Within DFT-PBEsol, Hf1 N2 Zr1 (C2/m, no. 12) is found to have a mass density of 10.27 g cm⁻³, an average distance from each atom to its closest neighbor of 2.268 Å, a cell parameter a of 12.50 Å, a lattice parameter b of 3.139 Å, a c-axis length of 7.835 Å and a cell angle beta (conventional cell) of 110.1 deg. Mn1 O1 (R3̄m, no. 166) ((0001) plane strained biaxially by -1.5%) was studied in DFT-PBEsol, where its magnetic moment per atom equals 0.00 Bohr magnetons per atom. defect chalcopyrite CdGa₂Te₄ was studied in PET-OMAD-S (machine-learned potential), where its cell volume per atom equals 31.3 Å3/atom. Measurements on it find a volume of 31.32 Å³/atom (diffraction). Within DFT (LDA), Al1 Ga1 N4 Y2 (Imma, no. 74) (ordering with Imma symmetry, 46% of pairs unlike) is found to have a cell volume per atom of 11.3 Å3/atom. Within DFT-PBEsol, BaPI (Cc) (+2.4% biaxial strain in the (100) plane) is found to have an E(ε) − E(0) of 1.971 meV/atom and a mean biaxial stress (tension positive) of 0.402 GPa. 10H-ZnS ([0001] axis strained by +2.4%, remaining dimensions unchanged) was studied in SevenNet-0 (machine-learned potential), where its E(ε) − E(0) equals 4.487 meV/atom and its longitudinal stress in uniaxial tension (+) or compression (−) equals 2.920 GPa. TaMo5 (P2/m) was studied in EAM (force field), where its incompressibility equals 255 GPa. Within GLLB-SC, Br1 Cl2 Pb1 Tl1 (Pmma, no. 51) is found to have an effective mass of electrons of 0.54 m₀. O6 Sr1 Zr3 (R32, no. 155) (at p = 15 GPa) was studied in DFT (r2SCAN), where its cell volume per atom equals 12.2 Å3/atom. CuSbCl4 (P2/m) was studied in DFT (LDA), where its mass density equals 4.056 g cm⁻³, its average distance from each atom to its closest neighbor equals 2.463 Å, its cell parameter a equals 5.884 Å, its lattice parameter b equals 3.700 Å, its c-axis length equals 6.159 Å and its cell angle beta (conventional cell) equals 92.76 deg. Ba4 Hf5 O15 Pb1 (P4/mmm, no. 123) (lattice fixed to that of Ba₄PbTi₅O₁₅) was studied in DFT (r2SCAN), where its average distance from each atom to its closest neighbor equals 2.155 Å and its average nearest-neighbor distance at the 6-coordinate Hf site equals 1.993 Å. Within rSCAN, RbBaI3 (Pnma) is found to have a calculated energy gap of 3.98 eV.